Experiment gives Si (Fd-3m) a smallest direct gap of 3.4 eV (300 K). We ran PBE0@PBE on lonsdaleite silicon and found that its calculated smallest direct gap is 2.323 eV.
When a freestanding sheet of GeAsSe in Pnna (layer count 2) is calculated with PBE+D3(BJ), the calculated smallest direct gap is 1.727 eV.
In the lab, bulk MgTiO3 (geikielite, R-3) shows a band gap of 3.7 eV. When the (0001) facet of geikielite (magnesium metatitanate) in R-3 (4.6 Å thin film) is calculated with BLYP, the calculated smallest direct gap is 3.425 eV.
When the (0 0 1) facet of zirconium oxysulfide (ZrOS) in P213 (5.7 Å thin film) is calculated with HSE06@PBE, the calculated smallest direct gap is 3.676 eV.
In the lab, GaAl2N3 (alloy, P63mc) shows a band gap of 4.87 eV (film, optical transmittance and reflectance). We ran RPBE on the (1 0 0) facet of gallium aluminum nitride (GaAl2N3) in Cmc21 (14.1 Å thin film) and found that its calculated smallest direct gap is 2.953 eV.
As measured, bulk PbS0.5Se0.5 (alloy, Fm-3m) has a band gap of 0.33 eV (300 K). We ran HSE06 on the (1 0 0) facet of ordered PbS0.5Se0.5 in Pmn21 (4.3 Å thin film) and found that its calculated smallest direct gap is 2.386 eV.
Experimentally, bulk GaP (zincblende, F-43m) has a smallest direct gap of 2.78 eV (300 K). We ran PBE+D3(BJ) on the (1 1 0) facet of 3C-gallium(III) phosphide (11.5 Å thin film) and found that its calculated smallest direct gap is 1.806 eV.
Experiment gives bulk InTe (tetragonal TlSe-type, I4/mcm) a band gap of 0.4 eV (77 K, scanning tunnelling spectroscopy). When the (1 0 1) facet of indium monotelluride (InTe) in I4/mcm (5.4 Å thin film) is calculated with PBE, the calculated smallest direct gap is 0.570 eV.
We ran PBEsol on the (1 0 0) facet of strontium titanium tin oxide (Sr2TiSnO6) in I4/m (11.2 Å thin film) and found that its calculated smallest direct gap is 2.722 eV.
When the (11-20) facet of ordered AlAs0.5Sb0.5 in R3m (12.6 Å thin film) is calculated with SCAN, the calculated smallest direct gap is 1.415 eV.
We ran PBE on the (10-10) facet of magnesium cadmium zinc oxide (MgCd2Zn3O6) in P31m (15.3 Å thin film) and found that its calculated smallest direct gap is 0.973 eV.
In the lab, bulk Sn (α, Fd-3m) shows a band gap of 0.0 eV (300 K). We ran r2SCAN+rVV10 on the (1 1 0) facet of alpha-tin in Fd-3m (H-capped slab of thickness 7.0 Å) and found that its calculated smallest direct gap is 1.004 eV.
When NaHFCl in R3m is calculated with PBE0@PBE, the calculated smallest direct gap is 6.899 eV.
When a freestanding sheet of aluminum monoselenide (AlSe) in C2/m (layer count 4) is calculated with PBE0@PBE, the calculated smallest direct gap is 3.558 eV.
When the (1 0 0) facet of lithium beryllium phosphide (LiBeP) in P4/nmm (3.6 Å thin film) is calculated with HSE06@PBE, the calculated smallest direct gap is 2.496 eV.
In the lab, MoO3 (orthorhombic alpha-MoO3, Pnma) shows a smallest direct gap of 3.2 eV (nanostructure, diffuse reflectance spectroscopy). We ran PBE0@PBE on molybdite (molybdic oxide) and found that its calculated smallest direct gap is 5.153 eV.